Formula & Space group & System & lab value & Method & Remark & Result \\
\hline
Tm3S4 & Pm-3m & - & - & GGA-PBE & 4f moments left out & net magnetization 0.0 μ_B/atom \\
Mg2NbNi3Sb3 & I-4m2 & - & - & GGA-PBE & - & net magnetization 0.0 μ_B/atom \\
cubic K2SiH6 & Fm-3m & compare: mixture & - & RPBE & - & RPBE equilibrium volume 14.88 Å3/atom; E_form (GGA-RPBE) -0.118 eV atom⁻¹ \\
Zr4Ta2N3 & P4mm & - & - & GGA-PBEsol & - & net magnetization 0.0 μ_B/atom \\
Li2P2S6 & C2/m & - & - & DD-RSH-CAM & - & calculated energy band gap 3.7 eV \\
NFO & R3m & - & NiFe2O4 (Fd-3m): ordered moment = 4.73 μB (for Fe, octahedral site, neutron diffraction); NiFe2O4 (spinel, Fd-3m): saturation magnetisation = 0.34 T (saturation) & PBE+U & - & maximum local moment m_max 3.88 Bohr magnetons; μ_0M_s 0.76 T; ferromagnetic stabilization energy relative to the lowest competing magnetic order -147 meV per magnetic atom \\
NiMn2O6 & Pnnm & - & - & r2SCAN+U & - & calculated density 4.86 g/cm3; decomposition energy ΔE_d (compound minus competing phases) 87 meV per atom \\
Ag2BeO2 & Ibam & - & - & r²SCAN & - & formation energy -0.9 eV atom⁻¹ \\
Si3O5(OH)2 & C2/c & - & - & r²SCAN & - & electronic part of the relative permittivity at the r²SCAN level 2.30 \\
LaCeSb & I4/mmm & - & - & GGA-PBE & - & net magnetization 0.0 μ_B/atom \\
NaTiTaO5 & C2/c & - & - & r2SCAN+U & - & volume 13 Å3/atom \\
Li4SnO4 & P-43m & - & - & r2SCANh & - & volume 10 Å3/atom \\
ZrNb2B2 & Pmmn & spin-paired calculation & - & r²SCAN & - & formation energy -0.6 eV atom⁻¹ \\
Nb5GaSb2 & I4/mcm & - & - & r²SCAN & - & formation energy -0.4 eV atom⁻¹ \\
Zr2IBr3 & Pm & - & - & r2SCAN+rVV10 & - & volume 27 Å3/atom \\
Y2Pd2In & P4/mbm & - & - & GGA-PBE & - & bulk modulus B 85 GPa \\
C10H10O4S2 & P-1 & - & volume = 10.29 Å³/atom (296 K, diffraction) & r2SCAN+D4 & - & volume 11 Å3/atom \\
MnNbBr6 & P312 & - & - & r2SCAN+U+rVV10 & - & calculated density 4.47 g/cm3; decomposition energy ΔE_d (compound minus competing phases) 38 meV per atom \\
RbPd2As2 & I4/mmm & - & - & r²SCAN & - & shear modulus of elasticity 17 GPa; modulus of elasticity in tension 44 GPa \\
BaAu2Zn3 & Cmcm & - & - & r²SCAN & - & calculated density 9.69 g/cm3; cohesive energy 2.71 eV atom⁻¹; density of states at the Fermi level 0.41 per eV per atom \\
NiFeOF3 & P2_1 & - & - & r2SCAN+rVV10 & - & volume 11 Å3/atom \\
Ba2BeB6O12 & I-42m & - & - & r²SCAN & - & net magnetization 0.0 μ_B/atom \\
LiMn5O10 & Cm & - & - & r2SCAN+U & - & net magnetization 1.0 μ_B/atom \\
Fe2MoO5(OH) & P1 & - & - & r2SCAN+U & - & formation energy -1.6 eV atom⁻¹ \\